| Compound | Symmetry | Case | expt. | Functional | Result |
|---|---|---|---|---|---|
| NiCuKF6 | No. 129 | - | - | r²SCAN+U | density 3.93 g/cm³; energy above competing phases 32 meV/atom; states at Fermi level 0.12 per eV per atom |
| CrMn3B2 | Fmm2 | - | - | r²SCAN | formation energy -0.24 eV per atom |
| RhRuMn2 | No. 225 | - | - | r²SCAN | largest atomic moment 3.63 μB; size of the spin polarisation at Fermi level 0.0 % |
| InHg2AgTe4 | No. 121 | - | - | r²SCAN+rVV10 | volume 34.1 Å³ per atom |
| Mo2FeB2 | Immm | - | Mo2FeB2 (P4/mbm): volume 10.60 Å³/atom (diffraction) | r²SCAN | volume 10.4 Å³ per atom |
| LuCsTe2 | No. 140 | - | - | r²SCAN+rVV10 | density 5.71 g/cm³; energy above competing phases 173 meV/atom; cohesive energy 4.00 eV/atom |
| MgLiF3 | No. 44 | - | - | HSE | calculated least direct gap 9.55 eV |
| MgCs2SiTe4 | No. 121 | start: r²SCAN | - | G₀W₀@r²SCAN | least direct gap by G0W0 from r2SCAN 3.15 eV; excess of the least direct gap over the band gap by G0W0 from r2SCAN 0.18 eV |
| Re4B5 | No. 194 | - | - | r²SCAN | magnetic moment 0.00 μB per atom |
| TlSrPbTaO6 | R3 | - | - | r²SCAN | volume 14.3 Å³ per atom |
| Ta2HfMnO6 | No. 44 | - | - | r²SCAN+U | volume 12.0 Å³ per atom |
| Mn2NaSbSe | No. 99 | - | - | r²SCAN | largest altermagnetic splitting 0.72 eV; mean altermagnetic splitting 0.262 eV; lead of the best altermagnetic order over the best other 0.0 meV per magnetic atom |
| SnLiN | No. 156 | - | - | vdW-DF-cx | exfoliation energy 63.9 meV/Å² |
| AlB3O6 | P-31m | - | - | r²SCAN+rVV10 | formation energy -2.60 eV per atom |
| Cr2MnO6 | No. 136 | - | - | r²SCAN+U | largest atomic moment 2.70 μB; magnetisation 0.96 T; size of the spin polarisation at Fermi level 100 %; lead of parallel spins over the best other order 36 meV per magnetic atom |
| HgAgBr3 | No. 8 | - | - | r²SCAN+rVV10 | calculated band gap 1.28 eV |
| OsMnO4 | No. 12 | - | - | r²SCAN+U | largest atomic moment 3.28 μB; magnetisation 0.00 T; lead of parallel spins over the best other order -34.8 meV per magnetic atom |
| RbFeF4 (rubidium tetrafluoroferrate(III)) | No. 160 | - | - | r²SCAN | magnetic moment 0.28 μB per atom |
| CuKH2 | No. 70 | - | - | r²SCAN | density 2.75 g/cm³; energy above competing phases -30 meV/atom; cohesive energy 2.55 eV/atom |
| K3Fe2Te4F | Imm2 | - | - | r²SCAN linear response, mean field | mean-field Néel temperature by linear response 1017 K |
| ReVMg2O6 | No. 146 | - | - | r²SCAN | density 6.18 g/cm³; cohesive energy 5.68 eV/atom |
| TiTaO4 | Cmmm | no spin | - | GGA-PBE | bulk modulus 211 GPa |
| SnMo6S8 | P-1 | no spin | - | r²SCAN | formation energy -0.75 eV per atom |
| ScZrNi | Fmmm | - | - | r²SCAN | magnetic moment 0.00 μB per atom |
| CrLiK2F6 | No. 123 | - | - | r²SCAN+U | volume 13.3 Å³ per atom |
| Ti2BeO4 | No. 227 | - | - | GGA-PBE | magnetic moment 0.00 μB per atom |
| ZnTe | F-43m | gap: HSE06, wavelength: 589, thickness: 500 | band gap 2.2 eV (cubic, 298 K) | HSE06, changed by as much as spin-orbit coupling changes PBE's | calculated band gap with spin-orbit coupling 2.04 eV |
| WMgTeO6 | No. 18 | - | - | GGA-PBE | magnetic moment 0.00 μB per atom |
| ZnPtF6 | R-3 | - | density 6.31 g/cm³ (LiSbF6 type, powder) | r²SCAN | density 6.32 g/cm³; energy above competing phases -85 meV/atom; cohesive energy 3.51 eV/atom |
| MnP2 | Pnnm | double counting: fixed, kelvin: 600 | - | PBEsol+DMFT at 600 K with a fixed double counting, paramagnetic | paramagnet's gap by DMFT 0.0 eV; mass enhancement by DMFT 2.4; electronic heat capacity coefficient γ by DMFT, per formula unit 21.1 mJ/(mol K²); paramagnet's largest lasting local moment along one axis by DMFT 1.1 μB; largest instantaneous local moment along one axis by DMFT 2.09 μB |
| Ag2Cs4F13 | No. 65 | - | - | r²SCAN | largest atomic moment 0.86 μB; magnetisation 0.09 T |
| PdCs2F4 | No. 12 | - | - | r²SCAN+rVV10 | formation energy -2.40 eV per atom |